| formula | symmetry | system | method | remark | computed electronic band gap [eV] | measured |
|---|---|---|---|---|---|---|
| Zn2SnCdTe4 | I-4, No. 82 | uniaxially strained by -0.75% along [001] | vdW-DF2 | - | 0.34 | - |
| HgLiAgSiS4 | I-4, No. 82 | keeping the AgLiHgSiSe4 lattice | PBEsol | - | 0.67 | - |
| Cu3Au-type PtCu3 | - | - | HSE06 | - | 0.00 | band gap = 0 eV (ordered L1_2, metallic, no gap) |
| H4MgCdO4 | P1 | - | PBEsol | - | 2.52 | - |
| Al3In2PAs4 | I-4m2, No. 119 | 2 GPa | CAM-B3LYP | - | 4.49 | - |
| rock-salt CdS | Fm-3m | -0.5% biaxial strain in the (110) plane | rVV10 | doubtful: the gap is so narrow that the bands may be crossed or inverted | 0.13 | unstrained CdS (wurtzite, zincblende): band gap = 2.42 eV (300 K, direct) |
| cubic antiperovskite Ca3GeO | - | - | r²SCANh | - | 0.61 | Ca3GeO (Imma): band gap = 0.8 eV (powder, diffuse reflectance) |
| Ti3WPd2 | Cmmm | at 3 GPa | HSE06 | - | 0.00 | - |
| Ge2BiInSe5 | Cm, No. 8 | - | TASK | - | 0.37 | - |
| InCaI3 | Cmcm, No. 63 | - | GW (G₀W₀@r²SCAN) | - | 4.56 | - |
| AlCaSr2 | P4mm, No. 99 | - | HSE06 | - | 0.00 | - |
| Ag3ZnCa6Ba2 | I4mm, No. 107 | - | HISS | - | 0.00 | - |
| BeMg2S3 | Cc, No. 9 | +1.5% shear, axes [010] and [001] | HSE06 | - | 4.39 | - |
| ZrAgYS4 | Imma, No. 74 | - | r²SCAN | - | 0.89 | - |
| Sr2WO5 | C2/c | -2.4% biaxial strain in the (001) plane | DSH | - | 5.21 | unstrained Sr2WO5 (Pna21): band gap = 4.0 eV (powder, UV-vis diffuse reflectance) |
| NiNaO2 | P2_1/c, No. 14 | +3% shear, axes [100] and [010] | HSE06 | - | 2.05 | - |
| Sr2Ag2AsPO8 | Amm2 | - | PBEsol | - | 1.53 | - |
| Al2PAs | P-4m2, No. 115 | uniaxially strained by -2.4% along [001] | HSE06 | - | 1.90 | - |
| Si3GeC6 | Cm, No. 8 | ε_biax = +0.75% in the (100) plane | HSE06 | - | 1.47 | - |
| CaSe2 | C2/c, No. 15 | keeping the SrSe2 lattice | vdW-DF3-opt2 | - | 0.37 | - |
| Cu2AgFrTe2 | C2/m, No. 12 | - | r²SCAN | - | 1.60 | - |
| Cd3HgS3Se | R3m | - | DD-RSH-CAM | - | 1.80 | - |
| CoCu2Ru2 | Immm, No. 71 | - | r²SCAN | - | 0.00 | - |
| ZnCd3STe3 | R3m, No. 160 | - | sX-LDA | - | 0.80 | - |